At the rev-vdW-DF2 level, CdSnGe2O4 (space group Cm, no. 8) (on the lattice of MgSnGe2O4) shows a mean distance to the nearest neighbour of 1.996 Å and a mean distance from the Cd site to its 4 nearest neighbours of 2.307 Å.
At the PBEsol level, BaSrZr2O6 (space group P4/mmm, no. 123) (-0.8% uniaxial strain along [100]) (remark: doubtful) shows a hole mass (harmonic mean over directions) of 1.224 m_e.
At the PBEsol level, manganese(III) oxide (Mn2O3) (space group R-3c, no. 167) (spins ferromagnetic) shows a largest spin moment on one atom of 1.680 μB. Measurements on Mn2O3 (Pbca) find an ordered moment of 3.3 μB (for Mn, 2 K, neutron powder diffraction).
At the PBE level, tetragonal strontium magnesium tungstate (-2.4% biaxial strain in the (001) plane) shows a volume of 12.4 Å³ per atom.
At the PBEsol level, Sc2ZnSi (space group P4/mmm, no. 123) shows a lowest optical phonon at the zone centre (negative if imaginary) of 140.6 cm⁻¹.
At the PBE level, NbWO5 (space group I4mm) (at 3 GPa) shows a density of states within about 0.2 eV of the Fermi level of 0.270 states/eV per atom.
At the PBE level, NaMo3O9 (space group P6/mmm, no. 191) shows a density of 4.134 g/cm³, a mean distance to the nearest neighbour of 1.979 Å, a lattice constant a of 7.425 Å, a lattice constant c of 3.827 Å and a mean distance from the Mo site to its 6 nearest neighbours of 1.920 Å.
At the MEAM (force field) level, Mn2FeCo (space group Pmm2, no. 25) shows a bulk modulus of 169 GPa.
According to non-SCC DFTB+LJ (tight binding), 3R-molybdenum disulfide (space group R3m, no. 160) has an electron effective mass of 0.89 electron masses. When MoS2 (P63/mmc) is measured, the electron mass is 0.85 m_e (approximate, electron-doped surface layer, density of order 1e13 cm-2, ARPES).
According to r2SCAN, TaZrTi2N4 (space group C2/m) has a density of states within about 0.2 eV of the Fermi level of 0.401 states/eV per atom.
At the PBE level, Rb3AuO2 (space group R-3c, no. 167) shows an electron effective mass of 1.06 electron masses.
According to PBE+D3(BJ), Hf2SSe2Te (space group P3m1, no. 156) (P3m1 order with 10% unlike pairs) has a formation energy of -1.29 eV per atom.
According to PBEsol, a 2D form of germanium telluride (GeTe) (-1% biaxial strain in its plane) (remark: without LO-TO splitting) has a highest zone-center phonon of 194 cm⁻¹.
At the PBE level, ordered Hg0.5Zn0.5S (space group P6_3mc, no. 186) (at 3 GPa) shows an electron effective mass of 0.07 electron masses.
At the GW (G₀W₀@PBE) level, layered hexagonal aluminum nitride (+1.2% uniaxial strain along [0001]) shows a calculated smallest direct gap of 4.643 eV. In the lab, AlN (F-43m) shows a smallest direct gap of 5.93 eV (film, spectroscopic ellipsometry).
According to PBE, ordered Ga0.5In1.5O3 (space group Cm, no. 8) has a formation energy of -1.54 eV per atom.